Formula; Space group; System; Method; Remark; Result; experiment
In2NP; P-4m2; -; r2SCAN; -; cell volume per atom 20.1 Å³ per atom; -
In3Ga4As3Sb4; R3m; -; PET-OMAD-S (machine-learned potential); -; cell volume per atom 28.4 Å³ per atom; -
CaZnO2; P-4m2; under biaxial strain of +1.5% in the (001) plane, other dimensions fixed; PBEsol; -; "strain energy per atom 6.168 meV per atom; average in-plane normal stress (+ tensile, − compressive) 4.940 GPa"; -
rock-salt HfC; Fm-3m; under biaxial strain of +3% in the (110) plane, other dimensions fixed; PBE; -; computed energy band gap 0.00 eV; -
FeVO4; Cmmm; -; PET-OMat-S (machine-learned potential); -; "arithmetic mean of the Voigt and Reuss shear moduli 88.18 GPa; modulus of elasticity (Hill average) 225.4 GPa"; -
VCrH; Cm; -; WC; -; computed energy band gap 0.00 eV; -
Cu2InAlO4; P-3m1; -; HSE06; -; computed energy band gap 2.03 eV; -
beta-BiI; -; +2.4% isotropic strain within the (100) plane; r²SCAN+D3(BJ); -; computed smallest valence-to-conduction band gap at the same k-point 0.678 eV; BiI (C2/m): band gap = 0.14 eV (ARPES on cleaved)
Ca2AlBiO6; Fm-3m; constrained to the Sr2AlBiO6 lattice; r2SCAN; -; computed energy band gap 0.82 eV; -
ordered W0.5Mo0.5O3; Pmm2; -2.4% isotropic strain within the (001) plane; PBE; -; average in-plane normal stress (+ tensile, − compressive) -8.399 GPa; -
WN; P63/mmc; -; PBEsol; -; cell volume per atom 10.0 Å³ per atom; WN (P-6m2): volume = 10.23 Å³/atom (diffraction)
SiO2; P3121; -; LDA; without LO-TO splitting; ω_max(Γ) 1145 1/cm; highest zone-centre phonon = 1157 cm⁻¹ (1.5 K, infrared reflectivity fit)